DFT results

[GAM] CuBr2 (I-42d): average volume per atom = 30.1 A^3/atom [expt.: CuBr2 (C2/m): volume = 25.58 Å³/atom (293 K, diffraction)]
[GGA-PBEsol] cubic YTiF6 (Fm-3m, no. 225), +1% biaxial strain parallel to (110), zero out-of-plane strain: density of electronic states g(E) within roughly 0.2 eV on either side of the Fermi level = 0.891 states/eV per atom, spin polarization near the Fermi level = 100 %, largest single-site spin moment (m_max) = 0.692 Bohr magnetons, strain energy = 2.246 meV per atom, average in-plane normal stress (+ tensile, − compressive) = 1.935 GPa
[DD-r2SCANH] C4H12CuN2O4 (P21/c), at 0.5 GPa: magnetization M = 0.04 μB per atom
[r²SCAN] monoclinic Cd2Si2PAs3 (C2, no. 5), ordering with P1 symmetry, 67% of pairs unlike: ΔE vs. C2 order = -0.001 meV per atom
[PBEsol+DMFT] MnPtTe (R3m), -1.5% uniaxial strain along [1-100]: maximum PM-phase persistent d-shell moment = 4.174 Bohr magnetons, instantaneous d-shell moment (maximum over sites) = 4.234 Bohr magnetons
[r²SCAN] tetragonal PdPtSi2 (P4mm, no. 99), +0.5% axial strain in the [100] direction: c-axis lattice parameter = 4.946 Å, theoretical density = 10.32 g/cm³, mean nearest-neighbour (NN) spacing = 2.431 Å, min. Si–1NN distance = 2.426 Å, maximum first-shell Si–neighbour separation r_max = 2.548 Å, average strain perpendicular to the loading direction = -0.178 %
[r²SCAN] Ca2AuGe2 (C2/m): average volume per atom = 22.7 A^3/atom
[HSE] triclinic Ru2As2TeSe (P-1, no. 2), cell parameters taken from Fe2As2TeSe: calculated band gap E_g = 1.72 eV
[GGA-PBEsol] orthorhombic Ag3Cu3Ga2 (Pmmm, no. 47): density of electronic states g(E) within roughly 0.2 eV on either side of the Fermi level = 0.300 states/eV per atom
[GGA-PBEsol] monoclinic Cd3Zn2Se3Te2 (Cm, no. 8), -2.25% [100] uniaxial strain, lateral dimensions fixed: electron band mass = 0.06 mₑ
[HSE] AgBC4N4 (P-43m), at 6 GPa: lattice constant a = 5.551 Å, theoretical density = 2.162 g/cm³, mean nearest-neighbour (NN) spacing = 1.281 Å, min. B–1NN distance = 1.546 Å, maximum first-shell B–neighbour separation r_max = 1.546 Å, change in cell volume = -11.54 % [expt.: AgBC4N4 (P-43m) at ambient pressure: a = 5.732 Å (single crystal, single-crystal X-ray diffraction); AgBC4N4 (cubic, P-43m) at ambient pressure: density = 1.964 g/cm³ (X-ray density)]
[r²SCAN] trigonal ZrCo2Sb2 (P-3m1, no. 164), 6 GPa: lattice constant a = 4.270 Å, c-axis lattice parameter = 5.521 Å, theoretical density = 8.620 g/cm³, mean nearest-neighbour (NN) spacing = 2.558 Å, min. Sb–1NN distance = 2.509 Å, maximum first-shell Sb–neighbour separation r_max = 2.597 Å